At the PBEsol level, Ge4SSe2Te (space group No. 6) shows a conduction-band effective mass of 0.25 m₀.
In the lab, unstrained Al2O3 (θ, C2/m) shows a band gap of 7.4 eV. According to PBEsol, theta-Al2O3 (space group C2/m) (-2.4% uniaxial strain along [001]) has a calculated bandgap energy of 4.65 eV.
According to r2SCAN+D3(BJ), WMoS2Se2 (space group No. 6) (under biaxial strain of +1.5% in the (001) plane) has a longest W bond length in the first coordination shell of 2.535 Å and a strain perpendicular to the (001) plane of -0.815 %.
At the PBEsol level, ordered Hf0.25Zr0.75Se2 (space group No. 121) shows a heat of formation of -1.10 eV atom⁻¹.
According to SevenNet-l3i5 (machine-learned potential), CsInTi2O6 (space group P4/mmm) has a lowest optical phonon frequency at Γ (imaginary shown as negative) of -223.0 cm-1.
According to PBE, La5AgPb3 (space group No. 193) (+2.4% equibiaxial strain in (10-10), other strain components zero) has an E(ε) − E(0) of 10.76 meV atom⁻¹ and a direction-averaged in-plane stress σip (positive for tension) of 2.129 GPa.
At the CHGNet 0.3.0 (machine-learned potential) level, Ti4InAlO2 (space group P-6m2) shows an atomic volume of 14.1 A^3/atom.
According to PBEsol, NaLiS2 (space group P63/mmc) (+3% biaxial strain in the (0001) plane) has a strain perpendicular to the (0001) plane of -1.423 %.
According to r²SCAN, Hf2ZrNbO8 (space group No. 3) (remark: doubtful) has a mean density of states in a window of roughly ±0.4 eV centred on EF of 0.325 states/eV per atom.
According to WC, TiW2NbO8 (space group No. 35) (remark: doubtful: it includes the strain energy of another functional's geometry) has a heat of formation of -2.38 eV atom⁻¹.
According to PBE+D3(BJ), Cu2WS2Se2 (space group No. 42) (-0.8% [010] uniaxial strain) has a calculated minimum direct band gap of 1.370 eV.
According to PBE, CdZn2Te3 (space group No. 156) has a hole effective mass mh* harmonically averaged over directions of 0.172 m₀.
At the HSE06@PBE level, LiAsO3 (space group R-3c) shows a calculated bandgap energy of 4.25 eV.
At the HSE06@PBE level, InGaAl2P4 (space group Pm) (-0.75% uniaxial strain along [010]) shows a calculated minimum direct band gap of 2.275 eV.
At the PBE level, ZnPbCl6 (space group No. 148) (remark: without LO-TO splitting) shows a maximum zone-center phonon frequency (no LO-TO splitting) of 246 cm-1.
At the RPBE level, NbVO5 (space group No. 8) (under biaxial strain of -2.4% in the (001) plane) shows a calculated minimum direct band gap of 2.194 eV.
According to PBEsol, ordered Ta0.5Nb0.5N (space group No. 187) (+3.6% [1-100] uniaxial strain) has a mean density of states in a window of roughly ±0.2 eV centred on EF of 0.078 states/eV per atom, an E(ε) − E(0) of 22.50 meV atom⁻¹ and a uniaxial stress σ (positive in tension) of 19.13 GPa.
At the Stillinger-Weber (force field) level, ordered Cd0.5Zn0.5Te (space group No. 160) shows a lowest optical phonon frequency at Γ (imaginary shown as negative) of 54.04 cm-1.
According to r²SCAN, Ta3VS10 (space group No. 25) (P = 4 GPa) has a mean density of states in a window of roughly ±0.4 eV centred on EF of 0.392 states/eV per atom.
At the WC level, Fe6CoNi5 (space group No. 123) (under biaxial strain of +3% in the (001) plane) shows a calculated bandgap energy of 0.00 eV.
At the PBE level, PtSi (space group No. 221) shows a mean density of states in a window of roughly ±0.2 eV centred on EF of 0.325 states/eV per atom and a mean Fermi velocity ⟨vF⟩ of 9.815 10⁵ m/s.
According to r²SCAN, Sc2Zn2CP2 (space group No. 187) (under biaxial strain of -3.6% in the (0001) plane) (remark: doubtful: it includes the strain energy of another functional's geometry) has an E(ε) − E(0) of 28.41 meV atom⁻¹.
According to PBE, Ta5As6 (space group No. 193) has a density of 10.86 g/cc, a mean nearest-neighbour (NN) spacing of 2.607 Å, a cell parameter a of 6.237 Å, a length of lattice vector c of 12.30 Å and a ⟨d⟩ from the As site to its 5 NNs of 2.628 Å.
According to PBEsol, ordered Hf0.5Zr0.5Si (space group No. 26) has a calculated bandgap energy of 0.00 eV.
At the PBE level, HfZrGe2O8 (space group No. 82) shows a conduction-band effective mass of 0.87 m₀.
At the PET-OMat-S (machine-learned potential) level, Ru3Cu3Al2 (space group No. 166) shows a K0 of 183 GPa.
According to PBEsol, antiperovskite ZnCo3C (ISPIN = 1) has a cell parameter a of 3.693 Å, a density of 8.378 g/cc and a mean nearest-neighbour (NN) spacing of 2.000 Å.
At the LDA level, SnCl4 (space group P-43m) shows a K0 of 13 GPa.
As measured, unstrained TiO2 (rutile, P42/mnm) has a smallest direct gap of 3.2 eV. At the GW (G0W0 from PBE) level, rutile (TiO2) (under uniaxial strain of +2% in the [100] direction, other dimensions fixed) shows a calculated minimum direct band gap of 3.261 eV.
At the PBE level, FeCrSi2 (space group No. 4) (+3% [100] uniaxial strain) shows a mean density of states in a window of roughly ±0.2 eV centred on EF of 0.803 states/eV per atom, a spin polarisation of the electronic states near the Fermi level of -18.66 % and a maximum local spin moment of 0.656 μB.
Experiment gives Si3N4 (cubic spinel, Fd-3m) a band gap of 4.8 eV (powder, soft X-ray absorption and emission spectroscopy). According to B3LYP, β-Si3N4 (initial space group P63/m) has a calculated minimum direct band gap of 6.577 eV.
At the PBEsol level, Hf2ZrTiN4 (space group No. 8) (under biaxial strain of -3% in the (010) plane) (remark: doubtful) shows an E(ε) − E(0) of 36.05 meV atom⁻¹.